Computed values

[r2SCAN] (001)-oriented V3Zn2N surface in P4_132, cubic, 6.5 Å slab: surface energy σ = 2.9 J/m2
[MACE-MPA-0 (machine-learned potential)] CuAsTe3 in Cmc2_1, orthorhombic (remark: without LO-TO splitting): maximum zone-center phonon frequency (no LO-TO splitting) = 159 cm⁻¹
[HISS] CuMn4GaSe8 in I-4m2, tetragonal, neutral vacancy on the selenium sublattice (next to 1 Cu and 3 Mn), 28-atom supercell: net spin magnetization integrated over the cell = 33.98 μB, largest on-site spin moment = 4.356 μB
[HSE06] Au2Cu2SnSb in I4mm, tetragonal, neutral vacancy on the gold sublattice (next to 1 Au, 4 Cu, 4 Sb and 1 Sn), 30-atom supercell: N(E) within ~0.4 eV of EF = 0.284 states/eV per atom
[PET-MAD-S 1.6 (machine-learned potential)] Hf3Au2CuAl3 in P-62m, (10-10) surface, 17.5 Å film: surface energy σ = 2.0 J/m2
[SG4] SrCa2Zn9 in C2/m, monoclinic, magnesium incorporated on the zinc sublattice (site 3 of 3), site fraction 1/27 (remark: doubtful: it includes the strain energy of another functional's geometry): substitutional energy = 0.3 eV
[MACE-MPA-0 (machine-learned potential)] WAu3 in Fm-3m, cubic (remark: doubtful: the cell and its end members may not have kept one structure): ΔH_mix from the Im-3m end members W and Au = 519.4 meV atom⁻¹
[PBEsol+D3(BJ)] CaZnCdTeO6 in R3, rhombohedral: hole conductivity effective mass (directional harmonic mean) = 2.871 m_e
[HSEsol] Hf2NbCN2 in I4mm, tetragonal: N(E) within ~0.2 eV of EF = 0.255 states/eV per atom
[SevenNet-l3i5 (machine-learned potential)] (101)-oriented CaMg5La4 surface in P4/mmm, tetragonal, 15.4 Å slab: surface energy σ = 0.5 J/m2
[r2SCAN] Ta5NbAs3P3 in P3m1, trigonal, neutral vacancy on the arsenic sublattice (site 2 of 3), 36-atom supercell: N(E) within ~0.4 eV of EF = 0.259 states/eV per atom
[r2SCAN] (010)-oriented Pb3SnSe4 surface in C2/m, monoclinic, 4.3 Å slab: E_vac − E_CBM = 3.2 eV
[SevenNet-l3i5 (machine-learned potential)] WNi2Pt4Cu5 in Cm, monoclinic (remark: doubtful: it relaxed to a cell whose proportions differ from the given one's by over 8%): G_Hill = 54.28 GPa, Young's modulus (Voigt–Reuss–Hill average) = 148.7 GPa, maximum zone-centre vibrational frequency of the computational cell = 230.4 cm⁻¹, ΔE_mix vs. Cmmm WPt6Cu5 and Cmmm WNi6Cu5 = -27.17 meV atom⁻¹, ν (Hill average) = 0.369, speed of sound (longitudinal, polycrystalline) = 4.248 km/s
[HSE06] high-temperature BaSiO3, gallium incorporated on the silicon sublattice, site fraction 1/8: lattice parameter a = 4.590 Å, cell length b = 5.639 Å, c = 12.62 Å, mean dopant–neighbour distance over the 4 closest atoms = 1.836 Å, relative variation of the volume per atom = 0.939 %
[PBEsol] MgZrPd2 in P4/mmm, (110) surface, 4.5 Å film: surface energy σ = 1.3 J/m2
[HSE06] NiCuSn4 in P4/mmm, tetragonal, aluminum incorporated on the tin sublattice, site fraction 1/16: N(E) within ~0.4 eV of EF = 0.316 states/eV per atom
[HSE06] ScInCrF6 in C2, monoclinic: theoretical band gap = 4.0 eV
[r2SCAN+D3(BJ)] GaAl6P2As5 in R3m, rhombohedral, neutral vacancy on the arsenic sublattice (site 1 of 5), 42-atom cell, μi = μi(pure element) (remark: doubtful: it includes the strain energy of another functional's geometry): formation enthalpy = 4.1 eV
[HSE12s] (11-20)-oriented Hf2ZrSiC4 surface in P3m1, trigonal, 7.0 Å slab: E_vac − E_VBM = 4.0 eV
[PBEsol+DMFT] MnPdTe4 in C2/m, (010) surface, 4.0 Å film: maximum dynamically screened moment of a d shell in the paramagnetic state = 3.562 μB, largest instantaneous d-shell moment m_inst = 3.713 μB
[AM05] CdZnGeO4 in Cm, monoclinic, nitrogen incorporated on the oxygen sublattice (site 4 of 8), x_N = 4.17% (remark: doubtful): theoretical max. energy gap near EF = 0.314 eV
[PBEsol] (100)-oriented CdZn2S3 surface in Imm2, orthorhombic, 3.9 Å slab: E_vac − E_VBM = 6.0 eV
[r2SCAN+rVV10] WMoSTe3 in Cm, I substituting for Te (site 1 of 3), 1 in 12 (remark: doubtful): theoretical HOMO-LUMO gap = 0.159 eV
[HSE06] rhombohedral LaGaO3 in R-3c, rhombohedral: theoretical max. energy gap near EF = 5.506 eV, theoretical HOMO-LUMO gap = 5.506 eV [expt.: LaGaO3 (Pnma): band gap = 4.4 eV]